Compound	Space group	System	Theory	Remark	Result	experimental value
YScInN₃(112̄0) surface	P3m1, trigonal	10.1-Å-thick slab	revPBE	doubtful: it includes the strain energy of another functional's geometry	surface energy 1.8 J/m2	-
ordered Mg₀.₂₅Zn₀.₇₅O	P3m1, trigonal	neutral Zn-on-Mg antisite defect (ZnMg), 32-atom host supercell, chemical potentials taken from the elemental phases	BLYP	doubtful: it includes the strain energy of another functional's geometry	defect formation energy 2.8 eV	-
SnSi₅(112̄0) surface	P3m1, trigonal	4.0 Å film with H-terminated surfaces	GGA-PBE	-	ionization energy 5.1 eV	-
β-ruthenium tetraphosphide(001) surface	-	4.6-Å-thick slab	LDA	-	surface energy 1.8 J/m2	-
tantalum nitride(101̄0) surface	P6̄2m, hexagonal	7.5-Å-thick slab	GGA-PBEsol	-	work function 4.4 eV	TaN (phase not stated): work function = 4.3 eV (film, approximate, gate metal)
ordered MoS₁.₅Se₀.₅	P2₁/m, monoclinic	Br atom occupying a Se lattice site (BrSe), 1 of 4 replaced	r2SCAN+D3(BJ)	-	calculated widest gap near the Fermi level 0.563 eV; calculated gap between filled and empty levels 0.000 eV	MoS1.5Se0.5 (alloy, P63/mmc): optical gap = 1.79 eV (1 layer, photoluminescence)
TiNbRu₄Al₂	R3̄m, rhombohedral	-	GGA-PBE	-	lattice constant a 4.340 Å; lattice constant c 21.26 Å	-
TiTaSi₄	F222, orthorhombic	In atom occupying a Si lattice site (InSi) (10-fold site), 1 of 24 replaced	GGA-PBEsol	-	density of states within about 0.4 eV of the Fermi level 0.273 states/eV per atom	-
ordered Pb₂SnSe₀.₅S₀.₅Te₂	Cm, monoclinic	-	PET-OMat-S (machine-learned potential)	doubtful: the cell and its end members may not have kept one structure	energy of mixing from Pb2SnSeTe2 and Pb2SnSTe2 in the Cm structure 0.700 meV/atom	-
VPtSi	F-43m	(110) surface, 4.1 Å film	GGA-PBE	-	largest spin moment on one atom 1.077 μB	-
aluminum thiophosphate	I4̄, tetragonal	neutral Al-on-P antisite defect (AlP), 30-atom host supercell, chemical potentials taken from the elemental phases	r²SCAN	-	defect formation energy 0.5 eV	-
NbNi3	Pmmn	neutral Ni vacancy (site 1 of 2), 32-atom cell, Ni-rich	GGA-PBEsol	-	defect formation energy 1.7 eV	-
Li₃Cl₂I(100) surface	I4/mmm, tetragonal	3.9-Å-thick slab	HSE	-	calculated smallest direct gap 4.413 eV	-
In₅GaN₆	P3m1, trigonal	neutral vacant N site (VN) (site 1 of 6), 36-atom host supercell, chemical potentials taken from the elemental phases	GGA-PBE	-	defect formation energy 1.6 eV	-
zirconia	C2/m, monoclinic	neutral vacant O site (VO) (site 4 of 4), 36 atoms per supercell	PBE0@PBE	-	calculated widest gap near the Fermi level 3.481 eV; calculated gap between filled and empty levels 3.389 eV	undoped ZrO2 (P21/c): band gap = 5.5 eV
Mg3Zn2O5	I4/mmm	Bi substituting for Mg (site 1 of 2), 1 in 15	PET-OMAD-S+D3(BJ) (machine-learned potential)	-	substitution energy 6.6 eV	-
WReB(110) surface	Fmmm, orthorhombic	8.1-Å-thick slab	GGA-PBE	-	surface energy 3.2 J/m2	-
MgZnSe2	R-3m	(10-10) surface, 7.7 Å film	r2SCAN+rVV10	-	ionization energy 5.3 eV	-
IrCo₂Ni	P3m1, trigonal	-	GGA-PBE	-	density of states within about 0.4 eV of the Fermi level 1.186 states/eV per atom; spin polarisation near the Fermi level -28.67 %; largest spin moment on one atom 1.724 μB	-
bcc iron(110) surface	Im3̄m, cubic	7.9-Å-thick slab	GGA-PBEsol	-	net moment 2.3 μB/atom	-
MgReN2	P63/mmc	(11-20) surface, 4.3 Å film	r²SCAN	-	mean distance to the nearest neighbour 1.893 Å; distance between the film's outermost nuclei 3.134 Å; shortest distance between two atoms 1.812 Å	-
platinum disulfide	P3̄m1, trigonal	two-dimensional structure, thickness 1 layer	PET-MAD-S 1.6+D3(BJ) (machine-learned potential)	-	cleavage energy 0.5 J/m2	-
ordered Ba₀.₅Sr₀.₅HfO₃	I4̄2m, tetragonal	-	GGA-PBEsol	doubtful	hole mass (harmonic mean over directions) 2.271 m_e	-
Sn₆Ge₃Si₅	Cm, monoclinic	-	r2SCAN+rVV10	-	density of states within about 0.4 eV of the Fermi level 0.074 states/eV per atom	-
SnCuO₂	Pm, monoclinic	-	GGA-PBE	-	density of states within about 0.4 eV of the Fermi level 0.389 states/eV per atom	-
titanium dioxide(B)	-	(001) slab, 18.8-Å-thick slab	Buckingham (force field)	-	surface energy 1.0 J/m2	TiO2 (rutile, P42/mnm): mean surface energy = 2.2 J/m² (surface enthalpy)
Be₆Te₅Se	Cm, monoclinic	-	LDA	doubtful	mean electron mass 0.34 m_e	-
Mg3Bi	Pm-3m	(111) surface, 15.8 Å film	PBE+D3(BJ)	-	work function 4.0 eV	-
V₂WGe₆(001) surface	C222, orthorhombic	13.3-Å-thick slab	GGA-PBE	-	mean distance to the nearest neighbour 2.544 Å; distance between the film's outermost nuclei 11.51 Å; shortest distance between two atoms 2.461 Å	-
WIrO4	Cmmm	(010) surface, 10.0 Å film	GGA-PBEsol	-	density of states within about 0.2 eV of the Fermi level 0.421 states/eV per atom	-
arsenopyrite (iron arsenic sulfide)	-	Sn atom occupying an As lattice site (SnAs), dopant: Sn, 25%	GGA-PBEsol	-	lattice constant a 5.745 Å; lattice constant b 5.679 Å; lattice constant c 5.749 Å; mean distance from the doped site to its 4 nearest neighbours 2.502 Å; change in volume per atom 4.620 %	-
marcasite-type ruthenium diantimonide(100) surface	-	12.0-Å-thick slab	revTPSS	-	work function 4.6 eV	-